r2SCAN+U+rVV10 run on CrRuBr₆ (space group P2/m) finished: mean atomic volume = 26.6 Å³ per atom
r2SCAN meta-GGA run on Ir₂S₃ (space group R3̄c) finished: mean atomic volume = 16.4 Å³ per atom
DFT (PBE) run on LaSn (space group Fm3̄m) finished: mean atomic volume = 35.6 Å³ per atom
r2SCAN meta-GGA run on Cs₂KOsO₆ (space group P4̄2₁m) finished: mean atomic volume = 18.7 Å³ per atom
r2SCAN+rVV10 run on Bi₃NF₆ (space group Pbcm) finished: mean atomic volume = 14.4 Å³ per atom
PBE0 run on Rb₂SrTa₂O₇ (space group I4/mmm) finished: mean atomic volume = 15.1 Å³ per atom
r2SCAN+U run on MgMnCl₄ (space group Fdd2) finished: mean atomic volume = 22.2 Å³ per atom
r2SCAN+rVV10 run on Rb2PdBi2 (space group Cmcm) finished: mean atomic volume = 36.3 Å³ per atom
r2SCAN meta-GGA run on CsCuF₅ (space group C2/m) finished: mean atomic volume = 18.0 Å³ per atom
DFT (PBE) run on CsBaCl₃ (space group P2₁3) finished: mean atomic volume = 43.9 Å³ per atom
r2SCAN+rVV10 run on half-Heusler TaIrSn finished: mean atomic volume = 19.7 Å³ per atom
HSEsol run on RbAg₃Se₂ (space group P3̄m1) finished: mean atomic volume = 31.1 Å³ per atom; vs experimental value: RbAg3Se2 (C2/m): volume = 24.75 Å³/atom (diffraction)